orthorhombic In₂RhS₄ (Imma, no. 74), neutral In interstitial, periodic cell with 28 atoms; HISS; density of states within about 0.4 eV of the Fermi level 0.128 states/eV per atom
MgCdB4 (Pmmm); PBEsol; density of states within about 0.4 eV of the Fermi level 0.211 states/eV per atom; energy of mixing from MgB2 and CdB2 in the P6/mmm structure 6.030 meV/atom
monoclinic NbCa₂N₃ (110) (C2/c, no. 15), film 10.8 angstroms in thickness; PBEsol; surface energy 1.3 J/m2
monoclinic Al₂Au₆Pd₃Ni₅ (C2, no. 5); PET-OMat-S (machine-learned potential); volume 15 Å³/atom
hexagonal zinc telluride (ZnTe) (P6₄22, no. 181), (112̄0)-oriented surface, film 5.0 angstroms in thickness; PET-OMat-S (machine-learned potential); surface energy 0.3 J/m2; vs experimental value: ZnTe (F-43m): surface energy 0.56 J/m² ((110) face, fracture energy, fracture experiments)
trigonal Sn₄ZrS₇Se₃ (P3m1, no. 156), As at the Se position (site 1 of 3), 1 out of 9; LDA (remark: doubtful: it includes the strain energy of another functional's geometry); substitution energy 1.6 eV
monoclinic Rb₂Se₂O₇ (C2/c, no. 15), N at the O position (site 1 of 4), 1 out of 28; PBEsol; net spin moment of the cell 1 μB; largest spin moment on one atom 0.588 μB
HfTa2VC3 (R3m), neutral Ta vacancy (site 1 of 2), 28-atom cell, from the pure elements; r²SCAN+SOC; formation energy 4.1 eV
orthorhombic WNb₂TaP₄ (Pmm2, no. 25), neutral Nb-on-W antisite defect, periodic cell with 32 atoms; GAM; density of states within about 0.4 eV of the Fermi level 0.322 states/eV per atom
orthorhombic InSc₂N₃ (001) (Cmcm, no. 63), film 4.5 angstroms in thickness; HSE06; ionization energy 4.6 eV
tetragonal NiCo₃Mn₄ (100) (I4/mmm, no. 139), film 4.0 angstroms in thickness; HSE06 (remark: doubtful); spin polarisation near the Fermi level 68.27 %
trigonal AlCuPt (112̄0) (P3̄m1, no. 164), film 6.4 angstroms in thickness; PBEsol; work function 5.0 eV
trigonal Cd₆SSe₅ (P31m, no. 157); HSE06; lattice constant a 7.478 Å; lattice constant c 7.035 Å
orthorhombic HgCu₂GeTe₂S₂ (Fmm2, no. 42); PBEsol; reflectance at 589 nm 34.44 %; refractive index at 589 nm 3.247; extinction coefficient at 589 nm 1.332; refractive index at 193 nm 1.691; extinction coefficient at 193 nm 1.980
Hg2Zn2S3Se (Cm), (010) surface, 10.0 Å film; r2SCAN; ionization energy 6.0 eV
Pd3Rh4PtAg4 (Cm); r2SCAN; volume 15 Å³/atom
HgZn2S2Se (R3m), (11-20) surface, 9.8 Å film; r²SCAN+D3(BJ); electron affinity 4.1 eV
Ga2AlB2As5 (R3m), (11-20) surface, 7.5 Å film; r2SCAN; calculated band gap 1.1 eV
cubic Rh₇W (Fm3̄m, no. 225), neutral Rh-on-W antisite defect, 32-atom simulation cell, Rh-rich chemical potentials; PET-MAD-S 1.6 (machine-learned potential); formation energy 0.0 eV
α-CuP₂O₄H₄, neutral missing O atom (site 2 of 2), periodic cell with 44 atoms; HISS (remark: doubtful); calculated widest gap near the Fermi level 3.935 eV
tetragonal GaIrO₄ (I4₁md, no. 109), C at the O position (next to 2 Ga and 1 Ir), 6.25% C doping; r2SCAN; lattice constant a 6.386 Å; lattice constant c 6.164 Å; change in volume per atom 1.957 %
beta-Sn3N4 (P63/m); PBEsol+D3(BJ); formation energy 0.1 eV/atom
monoclinic KAs₂ (110) (C2/m, no. 12), film 13.7 angstroms in thickness; vdW-DF-cx; ionization energy 3.6 eV
monoclinic Co₂Mn₅ (001) (C2/c, no. 15), film 12.4 angstroms in thickness; MEAM (force field); surface energy 1.7 J/m2
CuNbO3 (P-1), (010) surface, 4.5 Å film; r2SCAN; mean distance to the nearest neighbour 1.846 Å; distance between the film's outermost nuclei 3.870 Å; shortest distance between two atoms 1.799 Å
Ni3Ti-type Pt₃Ti, Cd at the Ti position (site 2 of 2), 1 out of 8; PBEsol; density of states within about 0.4 eV of the Fermi level 0.480 states/eV per atom
orthorhombic BiScO₃ (Pnma, no. 62); r2SCAN; volume 13 Å³/atom; vs experimental value: BiScO3 (C2): volume 13.73 Å³/atom (diffraction)
tetragonal ZnBeSi₂P₄ (I4̄, no. 82), Cd at the Zn position, 1 out of 5; r²SCAN+rVV10 (remark: doubtful: it includes the strain energy of another functional's geometry); substitution energy 0.8 eV
Ni3Sb (Pm-3n); HSE06 (remark: doubtful: the average over energy may be far from the value at the Fermi level itself, and can even change the other way); density of states within about 0.4 eV of the Fermi level 0.587 states/eV per atom
trigonal Sn₄NbS₈Se₂ (P3̄m1, no. 164), Pb at the Sn position (next to 3 S and 3 Se), 1 out of 16; r²SCAN+D3(BJ); substitution energy 1.3 eV
monoclinic CrAgSrTe₃ (010) (P2₁/m, no. 11), film 8.4 angstroms in thickness; PBEsol; ionization energy 4.2 eV
monoclinic IrZr₁₀Sb₅ (C2, no. 5), neutral Ir-on-Zr antisite defect (15-fold site), periodic cell with 32 atoms; PBEsol; density of states within about 0.4 eV of the Fermi level 0.789 states/eV per atom